{"compound": "K₂BaCr₂O₈", "space_group": "R3̄m", "system": "molybdenum incorporated on the chromium sublattice (MoCr), site fraction 1/4", "method": "DFT-HSE06", "theoretical max. energy gap near EF [eV]": 4.532, "theoretical energy gap between occupied and unoccupied states [eV]": 4.532}
{"compound": "wakefieldite (YVO₄)", "system": "rhodium incorporated on the yttrium sublattice (Rh_{Y}), site fraction 1/6", "experimental value": "undoped YVO4 (I41/amd): band gap 3.8 eV", "method": "DFT-HSE06", "theoretical max. energy gap near EF [eV]": 2.768, "theoretical energy gap between occupied and unoccupied states [eV]": 2.768, "net spin magnetisation per cell [μB]": 4, "maximum local spin moment [μB]": 2.821}
{"compound": "WAlO4", "space_group": "C2/m", "system": "Zn substituting for Al, 16.7% Zn", "method": "DFT-PBEsol", "remark": "doubtful", "theoretical max. energy gap near EF [eV]": 0.678}
{"compound": "In₅AlNP₅", "space_group": "P1", "system": "oxygen incorporated on the nitrogen sublattice (ON), site fraction 1/4", "method": "DFT-HSE06", "theoretical max. energy gap near EF [eV]": 0.215, "theoretical energy gap between occupied and unoccupied states [eV]": 0.000}
{"compound": "KAcSeTe", "space_group": "R3m", "method": "HSE06+SOC", "theoretical max. energy gap near EF [eV]": 2.498, "theoretical energy gap between occupied and unoccupied states [eV]": 2.498}
{"compound": "SnGeSi₂O₈", "space_group": "P2", "system": "bismuth incorporated on the tin sublattice (BiSn), site fraction 1/4", "method": "DFT-HSE06", "theoretical max. energy gap near EF [eV]": 1.865, "theoretical energy gap between occupied and unoccupied states [eV]": 1.164, "net spin magnetisation per cell [μB]": 1, "maximum local spin moment [μB]": 0.195}
{"compound": "In₇Te₁₀", "space_group": "R32", "system": "lead incorporated on the tellurium sublattice (PbTe) (site 4 of 5), site fraction 1/20", "method": "DFT-HSE06", "theoretical max. energy gap near EF [eV]": 1.442, "theoretical energy gap between occupied and unoccupied states [eV]": 1.442}
{"compound": "La₃GaO₆", "space_group": "Cmc2₁", "system": "hydrogen incorporated on the oxygen sublattice (HO) (site 1 of 4), site fraction 1/24", "method": "DFT-HSE06", "theoretical max. energy gap near EF [eV]": 3.236, "theoretical energy gap between occupied and unoccupied states [eV]": 1.244, "net spin magnetisation per cell [μB]": 1, "maximum local spin moment [μB]": 0.102}
{"compound": "Sr₂ScRuO₆", "space_group": "R3̄", "experimental value": "Sr2ScRuO6 (P21/c): ordered moment 1.97 μB (for Ru, 3 K, neutron powder diffraction)", "method": "DFT-HSE06", "remark": "not the ground state", "theoretical max. energy gap near EF [eV]": 1.954, "theoretical energy gap between occupied and unoccupied states [eV]": 1.954, "maximum local spin moment [μB]": 2.157}
{"compound": "tungstenite (WS₂)", "space_group": "P6₃/mmc", "experimental value": "band gap 1.35 eV (2H, single crystal, 300 K, indirect, optical absorption)", "method": "r2SCAN+rVV10", "theoretical max. energy gap near EF [eV]": 1.115, "theoretical energy gap between occupied and unoccupied states [eV]": 1.115}
{"compound": "GaVO4", "space_group": "Cmcm", "system": "Nb substituting for V, 1 in 6", "method": "DFT-HSE06", "theoretical max. energy gap near EF [eV]": 4.926, "theoretical energy gap between occupied and unoccupied states [eV]": 4.926}
{"compound": "HgO", "space_group": "P3₂21", "system": "gold incorporated on the mercury sublattice (AuHg), site fraction 1/12", "experimental value": "undoped HgO (montroydite, Pnma): band gap 1.9 eV", "method": "HISS", "remark": "doubtful", "theoretical max. energy gap near EF [eV]": 1.941}
{"compound": "Li₂CaHfF₈", "space_group": "I4̄", "system": "oxygen incorporated on the fluorine sublattice (OF) (next to 1 Hf and 1 Li), site fraction 1/32", "method": "PBE0", "remark": "doubtful", "theoretical max. energy gap near EF [eV]": 4.835}
{"compound": "Ga₆Al₂P₇Sb", "space_group": "P1", "method": "DFT-r2SCAN", "theoretical max. energy gap near EF [eV]": 1.106, "theoretical energy gap between occupied and unoccupied states [eV]": 1.106}
{"compound": "Rb₂KTeH", "space_group": "P4/mmm", "system": "arsenic incorporated on the tellurium sublattice (AsTe), site fraction 1/8", "method": "HISS", "remark": "doubtful", "theoretical max. energy gap near EF [eV]": 1.565}
{"compound": "MgAl₁₀O₁₆", "space_group": "R3m", "method": "HLE17", "theoretical max. energy gap near EF [eV]": 5.548, "theoretical energy gap between occupied and unoccupied states [eV]": 5.548}
{"compound": "B₅N₃PAs", "space_group": "Imm2", "system": "neutral vacant arsenic site (VAs), simulation box of 50 atoms", "method": "DFT-HSE06", "theoretical max. energy gap near EF [eV]": 2.005, "theoretical energy gap between occupied and unoccupied states [eV]": 0.000}
{"compound": "ZnGa₂S₄", "space_group": "P4̄2m", "system": "silver incorporated on the zinc sublattice (AgZn), site fraction 1/4", "method": "r2SCAN+D3(BJ)", "theoretical max. energy gap near EF [eV]": 2.217, "theoretical energy gap between occupied and unoccupied states [eV]": 0.000}
{"compound": "Ga₆PAs₅", "space_group": "P31m", "system": "neutral vacant gallium site (VGa) (site 3 of 3), simulation box of 36 atoms", "method": "DFT-HSE06", "theoretical max. energy gap near EF [eV]": 0.818, "net spin magnetisation per cell [μB]": 1, "maximum local spin moment [μB]": 0.120}
{"compound": "SnSi7Ge8", "space_group": "Pmm2", "method": "GFN1-xTB (tight binding)", "theoretical max. energy gap near EF [eV]": 0.308, "theoretical energy gap between occupied and unoccupied states [eV]": 0.308}
{"compound": "Mn₂SCl₂", "space_group": "C2/m", "method": "DFT-HSE06", "theoretical max. energy gap near EF [eV]": 3.828, "theoretical energy gap between occupied and unoccupied states [eV]": 3.828, "maximum local spin moment [μB]": 4.541}
{"compound": "Mg₂Sc₃GaO₈", "space_group": "Cm", "system": "nitrogen incorporated on the oxygen sublattice (NO) (site 5 of 8), site fraction 1/16", "method": "DFT-HSE06", "remark": "doubtful", "theoretical max. energy gap near EF [eV]": 2.413}
{"compound": "Li2BaCaP2", "space_group": "P-3m1", "system": "neutral P vacancy, 54-atom cell", "method": "DFT-HSE06", "theoretical max. energy gap near EF [eV]": 0.886, "theoretical energy gap between occupied and unoccupied states [eV]": 0.000}
{"compound": "Hg₄SSeTe₂", "space_group": "I4̄2m", "system": "neutral mercury-on-sulfur antisite defect (HgS), simulation box of 32 atoms", "method": "DFT-HSE06", "theoretical max. energy gap near EF [eV]": 0.403, "theoretical energy gap between occupied and unoccupied states [eV]": 0.000}